Calculations on AgGaP2Se5S (P1) with r2SCAN+D3(BJ) yield a computed minimum direct band gap of 1.147 eV.

Calculations on Ca1 Cd2 Sb2 (P-3m1, trigonal) (at 8 gigapascals) with HSE yield a computed minimum direct band gap of 1.170 eV.

With HSE06+D3(BJ), we obtain for In2Ga2Se3Te (Cm) (-1% biaxial strain in the (100) plane) a computed minimum direct band gap of 1.385 eV, an energy relative to the unstrained structure of 1.756 meV/atom and a mean biaxial stress (tension positive) of -1.058 GPa.

With HSE, we obtain for Bi2 O6 W1 (Aea2, orthorhombic) (ε_[010] = -2.25%, uniaxial) a computed minimum direct band gap of 3.282 eV.

With HSE, we obtain for Ga2 Mg1 Te4 (P-42m, tetragonal) a computed minimum direct band gap of 1.448 eV.

Calculations on altaite (PbTe) with DD-RSH-CAM yield a computed minimum direct band gap of 1.039 eV. Experiment gives it a smallest direct gap of 0.32 eV (rocksalt, 300 K).

Calculations on S2 Te1 Zn3 (Imm2, orthorhombic) with MS1 yield a computed minimum direct band gap of 1.574 eV.

Calculations on ordered Ga$_{0.875}$Al$_{0.125}$N (R3m, rhombohedral) with r2SCANh yield a computed minimum direct band gap of 3.069 eV.

With r2SCAN+D3(BJ), we obtain for wurtzite BeO (P6$_{3}$mc, hexagonal) (+2% biaxial strain in (10-10), no Poisson relaxation) a computed minimum direct band gap of 8.169 eV. Measurements on unstrained BeO (P63mc) find a band gap of 10.5 eV (300 K, average over anisotropy).

Calculations on Y2Ge2O7 (C2/m) with r2SCAN+D3(BJ) yield a computed minimum direct band gap of 4.800 eV.

Calculations on Cu2 S2 Se1 Sn1 (Imm2, orthorhombic) with HSE yield a computed minimum direct band gap of 0.656 eV and a harmonic mean of the directional hole effective masses of 0.300 mₑ.

With HSE, we obtain for Ga3NP2 (I-4m2) (-1% uniaxial strain along [001]) a computed minimum direct band gap of 1.175 eV.

With HSE06+D3, we obtain for I6 Li2 Te1 (R-3, rhombohedral) a computed minimum direct band gap of 2.729 eV.

With DD-PBE0, we obtain for orthorhombic LaGaO$_{3}$ (strained +1.2% in shear between [100] and [010]) a computed minimum direct band gap of 5.996 eV. Measurements on unstrained LaGaO3 (orthorhombic perovskite, Pnma) find a band gap of 4.4 eV.

Calculations on O1 Sn1 (Pmn2$_{1}$, orthorhombic) ((001) plane strained biaxially by +1%) with HSE yield a computed minimum direct band gap of 2.892 eV. Experimentally, unstrained O1 Sn1 (P4/nmm) has a smallest direct gap of 2.27 eV.

With HSE, we obtain for Al6 As1 P3 Sb2 (P3m1, trigonal) (ε_[0001] = +0.5%, uniaxial) a computed minimum direct band gap of 0.810 eV.

Calculations on Rb2Ca2SbBi (P4mm) (+3% uniaxial strain along [100], other dimensions held) with HISS+SOC yield a computed minimum direct band gap of 1.492 eV.

With HSE, we obtain for Cd1 Pb2 S2 Se1 (P-3m1, trigonal) a computed minimum direct band gap of 1.274 eV and a harmonic mean of the directional hole effective masses of 0.473 mₑ.

With HSE, we obtain for Al1 Ga3 O8 Ti1 (Cm, monoclinic) (at 15 gigapascals) a computed minimum direct band gap of 4.559 eV.

With HSE, we obtain for BAl2P2As (I-4m2) a computed minimum direct band gap of 1.637 eV.

Calculations on O8 Sc4 Ti1 (C2/m, monoclinic) (+1.5% biaxial strain in (010), no Poisson relaxation) with HSE yield a computed minimum direct band gap of 4.618 eV, an energy relative to the unstrained structure of 5.204 meV/atom and a mean biaxial stress (tension positive) of 4.427 GPa.

Calculations on ordered NaIn$_{0.5}$Ga$_{0.5}$H$_{2}$ (Amm2, orthorhombic) (ε_[001] = +2.4%, uniaxial) with QSGW yield a computed minimum direct band gap of 2.273 eV.

With HSE, we obtain for ordered Ge$_{0.125}$Si$_{0.875}$ (P-4m2, tetragonal) ((001) plane strained biaxially by +1.5%) a computed minimum direct band gap of 1.030 eV.

Calculations on CdLu2SiO6 (R-3) with HSE yield a computed minimum direct band gap of 5.372 eV.

Calculations on baddeleyite-type TiO$_{2}$ (P2$_{1}$/c, monoclinic) with r2SCAN+D3(BJ) yield a computed minimum direct band gap of 2.737 eV. When TiO2 (anatase, I41/amd) is measured, the smallest direct gap is 3.98 eV (experiment quoted from earlier work).

Calculations on Mg3Zn2Se5 (I-4m2) (+3% uniaxial strain along [110]) with HSE yield a computed minimum direct band gap of 2.906 eV.

Calculations on N1 O2 Sc1 Zn2 (Cmc2$_{1}$, orthorhombic) (using the Zn$_{2}$GaNO$_{2}$ cell parameters) with vdW-DF-cx yield a computed minimum direct band gap of 2.668 eV.

With DD-PBE0, we obtain for Ga1 Pt2 Sb1 Zr2 (I-42d, tetragonal) (ε = +2.4% along [110], all other strain components zero) a computed minimum direct band gap of 1.180 eV.

With HSE, we obtain for Te2 Tl1 Y1 (R3m, rhombohedral) (using the TlBiTe$_{2}$ cell parameters) a computed minimum direct band gap of 2.299 eV.

Calculations on Al1 As2 In2 Sb1 (I-4m2, tetragonal) (at 1.5 gigapascals) with GGA-PBEsol (remark: doubtful: the gap is so narrow that the bands may be crossed or inverted) yield a computed minimum direct band gap of 0.130 eV.

With HSE, we obtain for MgCd2S3 (P-3m1) (+1.5% biaxial strain in the (0001) plane) a computed minimum direct band gap of 2.516 eV.

With DD-PBE0, we obtain for ordered Zn$_{0.5}$Hg$_{0.5}$O (C2/c, monoclinic) (-4.5% biaxial strain in (001), no Poisson relaxation) a computed minimum direct band gap of 2.580 eV.